According to r2SCAN, LaMgCo4 (#186) has a V/N of 15.5 Å^3/atom.
According to r2SCAN, LiLaSnP2 (#14) has a V/N of 25.7 Å^3/atom.
At the r2SCAN level, TlYSn2S4 (#166) shows a V/N of 26.1 Å^3/atom.
At the PBE level, rock-salt VH (#225) shows a V/N of 7.7 Å^3/atom.
At the r²SCAN+U level, Al2MoF9 (P-3m1) shows a V/N of 13.4 Å^3/atom.
At the PBE level, CsZn2F5 (#9) (no spin) shows a V/N of 18.7 Å^3/atom.
At the r2SCAN level, Y2Co3Al (#152) shows a V/N of 16.7 Å^3/atom.
At the r2SCAN level, Hf3Ti2Ir3Cu (#193) shows a V/N of 17.0 Å^3/atom.
At the r2SCAN level, LiRuP3 (#194) shows a V/N of 15.6 Å^3/atom.
According to PBE, quadruple perovskite LaCu3Mn4O12 has a V/N of 9.9 Å^3/atom.
In the lab, CdAl2Se4 (I-4) shows a volume of 25.20 Å³/atom (diffraction). According to PBE, defect chalcopyrite CdAl2Se4 (I-4) has a V/N of 26.8 Å^3/atom.
According to r2SCAN, UTi2H6 (#146) has a V/N of 8.6 Å^3/atom.